Calculated properties

Formula & Symmetry & Case & Functional & Remark & Result & lab value \\
\hline
BaV2O4 & Pca21 & - & PBE+U & - & maximum spin magnetic moment on a single atom 1.670 Bohr magnetons & - \\
C1 Pb1 Sn1 Ti1 & P3m1 & - & GGA-PBEsol & doubtful & spin polarization near EF -9.51 % & - \\
Al1 In4 N6 Sc1 & P3m1 & at 20 GPa & GGA-PBEsol & - & lowest Γ-point phonon frequency excluding acoustic modes (imaginary reported as negative) 40.40 cm⁻¹ & - \\
H6 La1 O6 Y1 & P-6 & +2.4% biaxial strain in the (0001) plane & r2SCAN meta-GGA & - & strain perpendicular to the (0001) plane -1.568 % & - \\
Ag1 Al1 Cu2 & R-3m & at 4 GPa & GGA-PBE & - & density of states within about 0.2 eV of the Fermi energy 0.274 states/eV per atom & - \\
N4 Nb1 Sc3 & Pm-3m & - & r2SCAN meta-GGA & without LO-TO splitting & maximum zone-center phonon frequency (no LO-TO splitting) 544 cm⁻¹ & - \\
beta-NaFeO2-type zinc germanium dinitride & - & +3% biaxial strain in the (001) plane & GGA-PBEsol & - & lattice constant a 5.607 Å; length of lattice vector b 6.601 Å; lattice constant c 5.109 Å; crystal density 5.832 g/cm³; average nearest-neighbor distance 1.923 Å; shortest bond length from Ge to its first coordination sphere 1.875 Å & ZnGeN2 (ordered orthorhombic, wurtzite-derived, Pna21): a = 6.45, b = 5.462, c = 5.193 Å (powder X-ray diffraction, on the paper's own axes) \\
Bi1 Cd2 & P6/mmm & - & LAK & doubtful & density of states within about 0.2 eV of the Fermi energy 0.462 states/eV per atom & - \\
RuGe & P63/mmc & started as NiAs type & GGA-PBEsol & - & volume 15.1 Å3/atom & - \\
calcium disilicide & P4_132 & - & r2SCAN meta-GGA & - & bulk modulus B0 69 GPa & - \\
Mg1 Ni3 O4 & R-3m & +1.2% biaxial strain in the (11-20) plane & PET-OMat-S (machine-learned potential) & - & elastic strain energy 2.761 meV/atom; mean in-plane stress σ∥ (positive = tensile) 3.912 GPa & - \\
HfZrNb2O8 & C222 & - & GGA-PBEsol & doubtful: it includes the strain energy of another functional's geometry & formation energy per atom -2.98 eV per atom & - \\